Calculated properties

orthorhombic Mg3HgTe2Se2 in Cmm2
functional: r²SCAN
cell volume per atom: 30.4 Å^3/atom

tetragonal Nb6VPt in I4/mmm
functional: r²SCAN
cell volume per atom: 17.1 Å^3/atom

V3RuCN in C2
functional: PBEsol
cell volume per atom: 10.5 Å^3/atom

tetragonal MgNiSi in P4/nmm
functional: r²SCAN
cell volume per atom: 14.9 Å^3/atom

tetragonal HfTaSi in I4/mmm
functional: vdW-DF-cx
cell volume per atom: 17.5 Å^3/atom

monoclinic Ag8Cu in C2/m
functional: WC
cell volume per atom: 16.4 Å^3/atom

tetragonal Fe2Pt3Cu in P4/mmm
functional: SevenNet-0 (machine-learned potential)
cell volume per atom: 13.7 Å^3/atom

tetragonal HgMoNiIr in I4/mmm
functional: SG4
cell volume per atom: 14.9 Å^3/atom

CdHgMg4S4Se2 in Pm
functional: r²SCAN
cell volume per atom: 24.7 Å^3/atom

trigonal Cd3ZnS3Te in P3m1
functional: r²SCAN
cell volume per atom: 26.1 Å^3/atom

monoclinic ordered GaTe0.25S0.75 in Cm
functional: PET-OMAD-S+D3(BJ) (machine-learned potential)
cell volume per atom: 22.4 Å^3/atom

monoclinic HfZrTi2S4Se4 in C2/m
functional: rev-vdW-DF2
cell volume per atom: 22.1 Å^3/atom

orthorhombic Ag2CdSnTe4 in Fmm2
functional: SevenNet-l3i5 (machine-learned potential)
cell volume per atom: 35.0 Å^3/atom

monoclinic Sc3BiSbTe in C2
functional: r²SCAN
cell volume per atom: 26.1 Å^3/atom

orthorhombic ordered Sn0.5Si0.5N in Ima2
functional: PET-OMat-S (machine-learned potential)
cell volume per atom: 13.0 Å^3/atom

ZnCdSi2As4 in I-4
functional: PBEsol
cell volume per atom: 22.6 Å^3/atom

In6AlGa3P10 in C2
functional: GFN1-xTB (tight binding)
cell volume per atom: 24.5 Å^3/atom

MgZrIrAl in F-43m
functional: r²SCAN
cell volume per atom: 16.5 Å^3/atom

monoclinic Rh2Pt4In7Sn in Pm
functional: r²SCAN
cell volume per atom: 20.8 Å^3/atom

monoclinic TaNbO5 in Cm
functional: PET-OMat-S (machine-learned potential)
cell volume per atom: 18.7 Å^3/atom

monoclinic Bi2Te2Se in P2_1/m
functional: r²SCAN
cell volume per atom: 34.1 Å^3/atom

rhombohedral Al4NP3 in R3m
functional: r²SCAN
cell volume per atom: 17.8 Å^3/atom

rhombohedral MgHf2Pt4Zn in R-3m
functional: r²SCAN
cell volume per atom: 16.6 Å^3/atom

rhombohedral germanium monosulfide in R3m
functional: PET-OMAD-S (machine-learned potential)
cell volume per atom: 19.5 Å^3/atom
expt.: GeS (Pnma): volume = 20.54 Å³/atom (diffraction)